Simulation summary

Q: What does WC give for La4AgZn2Al in C2/m (R-3m order)?
A: The density of electronic states g(E) within roughly 0.4 eV on either side of the Fermi level is 0.896 states/eV per atom.

Task: estimate the hybrid DFT (HSE06) result for monoclinic Ag7AuCd2Sb in Cm.
Answer: density of electronic states g(E) within roughly 0.4 eV on either side of the Fermi level 0.231 states/eV per atom

Q: What does hybrid DFT (HSE06) give for triclinic Li7Nb12O24 in P-1 (remark: doubtful: the cell isn't fully relaxed)?
A: The density of electronic states g(E) within roughly 0.4 eV on either side of the Fermi level is 0.171 states/eV per atom.

Q: What does DFT (LDA) give for monoclinic HfZrTiVS8 in P2/m (at the lattice parameters of HfZrTiSnS8)?
A: The density of electronic states g(E) within roughly 0.4 eV on either side of the Fermi level is 0.364 states/eV per atom, the spin polarisation near the Fermi level is 65.28 % and the max. atomic spin moment ms is 1.041 μB.

Q: What does DFT-PBEsol give for rhombohedral BaCoNi3O8 in R-3m?
A: The density of electronic states g(E) within roughly 0.4 eV on either side of the Fermi level is 0.593 states/eV per atom, the spin polarisation near the Fermi level is 33.12 %, the Voigt–Reuss–Hill shear modulus is 36.28 GPa, the Young's modulus E in the Hill approximation is 96.77 GPa, the single-crystal elastic constant C11 is 222.4 GPa and the single-crystal elastic constant C12 is 95.91 GPa.

Task: estimate the DFT-PBEsol result for tetragonal Ti2CrCoPt2Al2 in P4mm.
Answer: density of electronic states g(E) within roughly 0.4 eV on either side of the Fermi level 0.624 states/eV per atom, spin polarisation near the Fermi level -0.46 %, max. atomic spin moment ms 0.772 μB and energy relative to the P-4m2 ordering 46.61 meV atom⁻¹

Task: estimate the HSE12s result for orthorhombic Ni5Cu7 in Cmmm.
Answer: density of electronic states g(E) within roughly 0.4 eV on either side of the Fermi level 0.238 states/eV per atom, spin polarisation near the Fermi level -9.44 % and max. atomic spin moment ms 1.036 μB

Q: What does DFT (r2SCAN) give for monoclinic Sc4GeSe3 in P2/c (biaxially strained by -3% in the (001) plane, cell otherwise fixed)?
A: The density of electronic states g(E) within roughly 0.4 eV on either side of the Fermi level is 0.387 states/eV per atom, the elastic strain energy is 24.17 meV atom⁻¹ and the average in-plane stress (tensile positive) is -6.519 GPa.

Task: estimate the DFT (LDA) result for monoclinic wolframite-type CuWO4 (remark: not the ground state).
Answer: density of electronic states g(E) within roughly 0.4 eV on either side of the Fermi level 0.554 states/eV per atom and max. atomic spin moment ms 0.000 μB
Experimentally, CuWO4 (P-1) has an ordered moment of 0.67 μB (for Cu).

Task: estimate the rev-vdW-DF2 result for hexagonal NbW3S4Se4 in P-6m2 ((0001)-plane biaxial strain: -1%).
Answer: density of electronic states g(E) within roughly 0.4 eV on either side of the Fermi level 0.257 states/eV per atom, elastic strain energy 3.244 meV atom⁻¹ and average in-plane stress (tensile positive) -2.476 GPa

Task: estimate the BEEF-vdW result for NbW4S9Te in R3m.
Answer: density of electronic states g(E) within roughly 0.4 eV on either side of the Fermi level 0.187 states/eV per atom

Task: estimate the hybrid DFT (HSE06) result for cubic Mg4Co8Al3Si in Pm-3m (at the lattice parameters of Mg4Rh8Al3Si) (remark: doubtful).
Answer: density of electronic states g(E) within roughly 0.4 eV on either side of the Fermi level 0.248 states/eV per atom

Task: estimate the r²SCAN-L result for Zr2MnCu in Immm.
Answer: density of electronic states g(E) within roughly 0.4 eV on either side of the Fermi level 0.853 states/eV per atom

Task: estimate the hybrid DFT (HSE06) result for orthorhombic MgIn2SiSn2 in Ibam.
Answer: density of electronic states g(E) within roughly 0.4 eV on either side of the Fermi level 0.316 states/eV per atom

Task: estimate the rev-vdW-DF2 result for monoclinic NiAlCl6 in C2/m ((100)-plane biaxial strain: +3%).
Answer: density of electronic states g(E) within roughly 0.4 eV on either side of the Fermi level 0.361 states/eV per atom, spin polarisation near the Fermi level 81.83 %, max. atomic spin moment ms 0.683 μB, elastic strain energy 9.015 meV atom⁻¹ and average in-plane stress (tensile positive) 2.404 GPa

Q: What does TM give for trigonal NbMoSe4 in P-3m1 (+1.5% uniaxial deformation along [11-20], cell otherwise fixed)?
A: The density of electronic states g(E) within roughly 0.4 eV on either side of the Fermi level is 0.396 states/eV per atom.

Task: estimate the AM05 result for BaPdSn2 in Pnma.
Answer: density of electronic states g(E) within roughly 0.4 eV on either side of the Fermi level 0.436 states/eV per atom

Q: What does DFT (LDA) give for tetragonal CrN in I4/mmm?
A: The density of electronic states g(E) within roughly 0.4 eV on either side of the Fermi level is 0.861 states/eV per atom and the max. atomic spin moment ms is 1.697 μB.
Measurements on CrN (phase not stated) find an ordered moment of 2.36 μB (for Cr, 4.2 K, low-temperature distorted phase, neutron diffraction).

Task: estimate the DFT (r2SCAN) result for RuCoNi2Si8 in R-3m.
Answer: density of electronic states g(E) within roughly 0.4 eV on either side of the Fermi level 0.247 states/eV per atom

Q: What does DFT-PBEsol give for rhombohedral SrLa2Pd9 in R-3m (pressurized to 4 GPa)?
A: The density of electronic states g(E) within roughly 0.4 eV on either side of the Fermi level is 0.574 states/eV per atom.

Q: What does DFT (r2SCAN) give for triclinic Cr4SbP7 in P1?
A: The density of electronic states g(E) within roughly 0.4 eV on either side of the Fermi level is 0.415 states/eV per atom.

Task: estimate the DFT-PBEsol result for orthorhombic Sr2Bi2Se7 in Imma.
Answer: density of electronic states g(E) within roughly 0.4 eV on either side of the Fermi level 0.280 states/eV per atom

Task: estimate the DFT (r2SCAN) result for tetragonal W3ReO12 in I4mm.
Answer: density of electronic states g(E) within roughly 0.4 eV on either side of the Fermi level 0.155 states/eV per atom

Q: What does vdW-DF2 give for MnCo15 in Pm-3m?
A: The density of electronic states g(E) within roughly 0.4 eV on either side of the Fermi level is 1.551 states/eV per atom, the spin polarisation near the Fermi level is -75.53 % and the max. atomic spin moment ms is 3.049 μB.